First-principles data

B8 aluminum arsenide, ε_[0001] = -2%, uniaxial by HSE06 => mean atomic volume 17.8 Å³ per atom [expt.: unstrained AlAs (F-43m): volume = 22.67 Å³/atom (diffraction)]